Zr6Ga2SO (space group No. 225) by r2SCAN meta-GGA -> ΔHf -0.9 eV atom⁻¹
RbKOsO2F4 (space group Cm), at 4 GPa by HSEsol -> theoretical bandgap 3.1 eV
C7H8O (space group No. 4) by N12 -> electron effective mass m* 1.88 m0
Co2Ru3Mo3 (space group No. 25) by GGA-PBEsol -> density of electronic states g(E) within roughly 0.2 eV on either side of the Fermi level 1.153 states/eV per atom, electron spin polarization in an energy window around EF -11.58 %, largest single-site spin moment (m_max) 0.707 μ_B
ScCuTe2 (space group No. 122) by HSE06 hybrid DFT -> theoretical lowest direct bandgap 2.074 eV
CuNi2S6 (space group No. 12) by r2SCAN+D3(BJ) -> mean distance between the sulfur site and the 3 closest atoms 2.240 Å
HfAg3NaS4 (space group No. 111) by DFT-LDA (remark: doubtful: it includes the strain energy of another functional's geometry) -> energy relative to the P-43m ordering 171.3 meV/atom
ordered Ga0.8Al0.2As0.6Sb0.4 (space group No. 44), -0.75% biaxial strain in the (100) plane by SevenNet-0+D3(BJ) (machine-learned potential) -> strain-induced change in total energy 0.857 meV/atom, mean in-plane normal stress in the tension-positive convention -0.731 GPa
W4V2C3N3 (space group No. 156) by DFT-LDA -> ΔHf -0.6 eV atom⁻¹
In4Fe (space group No. 229), spins 120° spiral by GGA-PBEsol (remark: doubtful) -> density of electronic states g(E) within roughly 0.4 eV on either side of the Fermi level 0.732 states/eV per atom, largest single-site spin moment (m_max) 1.352 μ_B, energy referenced to the calculation started from parallel spins 117.6 meV per Fe atom
ordered CdAl0.5In1.5Se4 (space group No. 166) by BEEF-vdW (remark: doubtful: it includes the strain energy of another functional's geometry) -> ΔHf -0.6 eV atom⁻¹
ScSiTe3 (space group R-3) by HSE06+D3 -> theoretical lowest direct bandgap 1.789 eV
NbSrNO2 (space group No. 99) by revPBE0 -> theoretical lowest direct bandgap 4.372 eV, relative total energy (Ima2 phase taken as zero) 8.700 meV/atom; vs experiment: NbSrNO2 (alloy, I4/mcm): band gap = 1.9 eV (optical absorption edge)
LiRbGeF6 (space group No. 149) by GGA-PBEsol -> softest optical mode frequency at q = 0 (negative if unstable) 66.54 cm^-1, direction-averaged optical dielectric constant 1.938, optical absorption threshold at 10 per micron 7.022 eV, 589 nm reflectivity 3.128 %, refractive index n (λ = 589 nm) 1.430, extinction coefficient κ (λ = 589 nm) 0.000
GaYB2O6 (space group No. 148) by MS2 -> electron effective mass m* 0.64 m0
NbHf3CN2 (space group No. 44), +0.5% uniaxial strain along [001] by GGA-PBEsol -> average volume per atom 13 Å³/atom